Calculated properties

Within r²SCAN, Pa3Co2 in R-3 is found to have an enthalpy of formation of -0.16 eV per atom.
Within r2SCAN+D3, ZnSc2SeS3 in R-3m, No. 166 is found to have an enthalpy of formation of -1.80 eV per atom.
Within r2SCAN+rVV10, Cu2ZnMn3O8 in R-3m, No. 166 is found to have an enthalpy of formation of -1.70 eV per atom.
Within r2SCAN+rVV10, NaZnAs in P63/mmc is found to have an enthalpy of formation of -0.52 eV per atom.
TlAuO in Fmmm, No. 69 was studied in rev-vdW-DF2, where its enthalpy of formation equals -0.36 eV per atom.
Within PBE, CaTa2B6 in P6/mmm, No. 191 is found to have an enthalpy of formation of -0.56 eV per atom.
Na2YAuO3 in P4/mmm, No. 123 was studied in r2SCAN+rVV10, where its enthalpy of formation equals -2.13 eV per atom.
TlAu2SeBr in P2_1/m, No. 11 was studied in r2SCAN+rVV10, where its enthalpy of formation equals -0.29 eV per atom.
TaBr4F in I4/m, No. 87 was studied in r2SCAN+rVV10, where its enthalpy of formation equals -1.50 eV per atom.
CaBe(CO3)2 in I-42d, No. 122 was studied in r²SCAN, where its enthalpy of formation equals -2.12 eV per atom.
Ba2CdTe3 in Pnma, No. 62 was studied in r²SCAN, where its enthalpy of formation equals -1.59 eV per atom.
spinel CdCr2S4 in Fd-3m was studied in PBE, where its enthalpy of formation equals -0.72 eV per atom.
Within r²SCAN, CsPdF3 in P6_3/mmc, No. 194 is found to have an enthalpy of formation of -2.13 eV per atom.
Cs2NbF6 in C2/m was studied in PBE, where its enthalpy of formation equals -3.00 eV per atom.
RaIn2Te4 in Cccm, No. 66 was studied in r²SCAN, where its enthalpy of formation equals -0.97 eV per atom.
Tl6SBr4 in P4/mnc, No. 128 was studied in r2SCAN+rVV10, where its enthalpy of formation equals -0.82 eV per atom. In experiments on it, the formation enthalpy is -791.3 kJ/mol (298 K, EMF).
LaMn4Sb12 in Im-3, No. 204 was studied in r²SCAN, where its enthalpy of formation equals -0.21 eV per atom.
NpPtGa5 in P4/mmm, No. 123 was studied in r²SCAN, where its enthalpy of formation equals -0.57 eV per atom.
Ra2BaWO6 in Fm-3m, No. 225 was studied in HSE06, where its enthalpy of formation equals -2.60 eV per atom.
Within r²SCAN, CuAu3 in Pmmn, No. 59 is found to have an enthalpy of formation of -0.01 eV per atom. In the lab, CuAu3 (phase not stated) shows a formation enthalpy of -0.0417 eV/atom (298 K).
Within r2SCANh, FrAuO2 in Cmcm, No. 63 is found to have an enthalpy of formation of -0.81 eV per atom.
BaCaThO4 in Cmc21 was studied in r²SCAN, where its enthalpy of formation equals -3.42 eV per atom.
LiBaBr2Cl in Cmcm, No. 63 was studied in r²SCAN, where its enthalpy of formation equals -2.32 eV per atom.
Cu2GeSe3 in Cc, No. 9 was studied in PBE, where its enthalpy of formation equals -0.24 eV per atom. In experiments on it, the formation enthalpy is -0.3004 eV/atom (powder, 298 K, EMF with a solid Cu+ electrolyte).
Within r²SCAN, Fe2ZnAl5 in Pnnm, No. 58 is found to have an enthalpy of formation of -0.14 eV per atom.
SrY2Zn2Bi4 in P6_3/mmc, No. 194 was studied in r²SCAN, where its enthalpy of formation equals -0.65 eV per atom.
Sc2CF2 MXene in P-3m1 was studied in PBE, where its enthalpy of formation equals -2.45 eV per atom.
Within PBE, Mn2Co2As3S in Pm, No. 6 is found to have an enthalpy of formation of -0.26 eV per atom.
Within PBE, Sr2PtBi in Cmcm, No. 63 is found to have an enthalpy of formation of -0.72 eV per atom.
Al3CrO6 in P-1, No. 2 was studied in r2SCAN+U, where its enthalpy of formation equals -3.13 eV per atom.
Within r²SCAN, SrNi5Ge2Si in Cmcm, No. 63 is found to have an enthalpy of formation of -0.47 eV per atom.
Within r²SCAN, NiTi4S8 in F-43m, No. 216 is found to have an enthalpy of formation of -1.41 eV per atom.